Simulation summary

PBE+D3(BJ) run on MgTe (P63mc) finished: theoretical smallest direct gap = 2.499 eV [lab value: MgTe (F-43m): band gap 3.67 eV (2 K)]
HSE06@PBE run on Ge7Si (C2/m), +1% biaxial strain parallel to (001) finished: theoretical smallest direct gap = 0.717 eV
GW (G0W0@LDA) run on tetragonal BiOBr (P4/nmm), +1.5% uniaxial strain along [100] finished: theoretical smallest direct gap = 3.607 eV [lab value: unstrained BiOBr (P4/nmm): smallest direct gap 3.0 eV (293 K, optical absorption)]
LDA run on h-BN (P63/mmc) finished: theoretical smallest direct gap = 3.395 eV [lab value: BN (hexagonal (h-BN), P63/mmc): smallest direct gap 6.45 eV (film, doped, 300 K, photocurrent excitation spectroscopy)]
HSE06@PBE run on CdZnF4, atomically thin sheet finished: theoretical smallest direct gap = 6.376 eV
PBEsol run on InGaZnO4 (indium gallium zinc oxide) (R3m), +2.4% biaxial strain parallel to (0001) finished: theoretical smallest direct gap = 1.126 eV [lab value: unstrained InGaZnO4 (R-3m): band gap 3.5 eV (single crystal)]
HSE06@PBE run on rutile MgF2 (P42/mnm), started as rutile finished: theoretical smallest direct gap = 9.683 eV [lab value: band gap 12.0 eV]
HSE06@PBE run on BaSrHf2O6 (Cmmm), under uniaxial strain of +1.5% in the [100] direction finished: theoretical smallest direct gap = 5.558 eV
HSE06 run on Sc2Se2Te, atomically thin sheet finished: theoretical smallest direct gap = 2.312 eV
PBE0@PBE run on HfZrO3S (Pmm2) finished: theoretical smallest direct gap = 3.554 eV
PBE run on Be10ZnCdO12 (P1), +2% biaxial strain parallel to (010) finished: theoretical smallest direct gap = 3.065 eV
HSE06+D3(BJ)-ATM run on Cd5HgS6 (P3m1), on the lattice of Cd5HgSe6 finished: theoretical smallest direct gap = 1.388 eV